First-principles data

At the DFT (PBEsol) level, Ca2Nb2O7 in C2/m (-2% biaxial strain in the (001) plane) (remark: doubtful) shows a hole mass (harmonic mean over directions) of 1.740 m_e.
According to DFT (r2SCAN), MgHg4Zn2S7 in Imm2, No. 44 has an electron effective mass of 0.11 electron masses.
According to DFT (PBEsol), RbIn2TiCl6 in R3, No. 146 has a formation energy of -1.36 eV per atom.
At the DFT (LDA) level, Cu2Au3Sn in Cmmm, No. 65 shows a volume of 15.8 Å³ per atom.
At the hybrid DFT (HSE06) level, BeMg2SeTe2 in Imm2 (+2.4% biaxial strain in the (010) plane) shows an onset of strong absorption (10 per μm) of 4.216 eV, a reflectance at 589 nm of 17.33 %, a refractive index at 589 nm of 2.426, an extinction coefficient at 589 nm of 0.000, a refractive index at 193 nm of 2.311 and an extinction coefficient at 193 nm of 2.295.
According to hybrid DFT (HSE06), Mg2GeSn3O6 in Cm (on the lattice of Mg2CdSn3O6) has a theoretical band gap of 1.81 eV.
At the DFT (r2SCAN) level, Cu2CdSiSe4 in Ama2, No. 40 shows a density of 5.300 g/cm³, a mean distance to the nearest neighbour of 2.368 Å, a lattice constant a of 8.285 Å, a lattice constant b of 7.937 Å, a lattice constant c of 11.12 Å and a mean distance from the Se site to its first shell of neighbours of 2.439 Å.
According to DFT (PBEsol), silver dicyanamide in Pnma, No. 62 (at 8 GPa) has a volume of 11.3 Å³ per atom. In the lab, AgC2N3 (Pnma) at ambient pressure shows a volume of 14.53 Å³/atom (diffraction).
According to DFT (LDA), In4NAs2Sb in R3m, No. 160 has a density of states within about 0.2 eV of the Fermi level of 0.112 states/eV per atom.
At the SG4 level, Ba8Cu3Au3Zn2 in Fmm2 (Fmm2 order with 25% unlike pairs) shows a density of states within about 0.4 eV of the Fermi level of 0.749 states/eV per atom.
According to SCAN+rVV10, ZrS2 in P63mc has a theoretical smallest direct gap of 1.872 eV.
According to DFT (r2SCAN), RbCd4P2As in R-3m, No. 166 has a theoretical smallest direct gap of 0.265 eV.
At the DFT (PBEsol) level, ZnHg2S2Se in Cmc2_1, No. 36 shows a volume of 24.2 Å³ per atom.
At the HSE12s level, MgCd3O4 in Pmmm, No. 47 (biaxial ε_∥ = +1.5%, (001) plane) shows a theoretical smallest direct gap of 1.619 eV.
At the hybrid DFT (HSE06) level, MgSbF5 in Immm, No. 71 shows a theoretical smallest direct gap of 4.524 eV.
According to DFT (PBEsol), BaCu2O4 in I41/a has a theoretical smallest direct gap of 0.703 eV.
At the DFT (PBEsol) level, Mn4PtPd2Ni3 in P4mm shows a density of states within about 0.2 eV of the Fermi level of 0.872 states/eV per atom, a spin polarisation near the Fermi level of -8.23 %, a shear modulus (Hill average) of 51.04 GPa, a Young's modulus (Hill average) of 139.6 GPa, an elastic constant C11 of 217.9 GPa and an elastic constant C12 of 147.1 GPa.
At the hybrid DFT (HSE06) level, HgZn3S2Se2 in Pmm2, No. 25 shows a bulk modulus of 65 GPa.
According to DFT (r2SCAN), wurtzite ZnS in P63mc (+3% biaxial strain in the (11-20) plane) has a lowest optical phonon at the zone centre (negative if imaginary) of 74.38 cm⁻¹.
At the r2SCAN+D3(BJ)+SOC level, PdAu4Ag3 in I4/mmm, No. 139 (biaxial ε_∥ = +2.4%, (001) plane) shows a density of states within about 0.2 eV of the Fermi level of 0.280 states/eV per atom, an energy relative to the unstrained cell of 5.027 meV/atom and a mean in-plane stress, positive in tension of 1.784 GPa.
At the TASK level, palmierite-type Ba3Nb2O8 (remark: doubtful) shows an electron effective mass of 1.55 electron masses.
At the DFT (LDA) level, WSn2S6 in C2/m, No. 12 (-2% axial strain in the [010] direction) shows a theoretical band gap of 0.00 eV.
According to DFT (r2SCAN), Nb6Cr5Ni in Immm, No. 71 has a volume of 14.6 Å³ per atom.
According to rVV10, C6H12N2O4 in P-1, No. 2 has a median energy of the optical transitions of 10.80 eV.
According to rSCAN, Fe2NiAl3 in P4/mmm, No. 123 (remark: doubtful: it includes the strain energy of another functional's geometry) has a formation energy of -0.34 eV per atom.
At the SevenNet-0 (machine-learned potential) level, Y3Pt2In3 in P-62m, No. 189 shows a shear modulus (Hill average) of 19.40 GPa, a Young's modulus (Hill average) of 53.68 GPa, an elastic constant C11 of 107.5 GPa, an elastic constant C12 of 75.33 GPa, an elastic constant C13 of 61.25 GPa and an elastic constant C33 of 89.80 GPa.
According to TM, Ba2SrAl2SnO9 in P-3m1, No. 164 has a density of states within about 0.4 eV of the Fermi level of 0.707 states/eV per atom.
At the vdW-DF-cx level, Ag3BiSe4 in I-42m, No. 121 (biaxial ε_∥ = -2.4%, (001) plane) shows a density of states within about 0.2 eV of the Fermi level of 0.660 states/eV per atom, an energy relative to the unstrained cell of 2.327 meV/atom and a mean in-plane stress, positive in tension of -0.374 GPa.
At the DFT (PBEsol) level, copper manganese tin sulfide in Aem2, No. 39 shows a density of states within about 0.4 eV of the Fermi level of 0.377 states/eV per atom, a spin polarisation near the Fermi level of 13.74 % and a largest spin moment on one atom of 3.645 μB. In the lab, Cu2MnSnS4 (I-42m) shows an ordered moment of 4.28 μB (for Mn, at 2 K, by neutron diffraction, on a single crystal).
At the DFT (LDA) level, alpha-magnesium pyrovanadate in P2_1/c, No. 14 (-1% axial strain in the [010] direction) shows a volume of 11.4 Å³ per atom. Experiment gives unstrained Mg2V2O7 (P21/c) a volume of 11.74 Å³/atom (diffraction).
According to DFT (PBEsol), WNi7 in P-6m2, No. 187 (+1.5% axial strain in the [1-100] direction) has a volume of 11.0 Å³ per atom.
At the rVV10 level, CH6F6N3As in R-3m, No. 166 (at 6 GPa) shows a lowest optical phonon at the zone centre (negative if imaginary) of 93.12 cm⁻¹.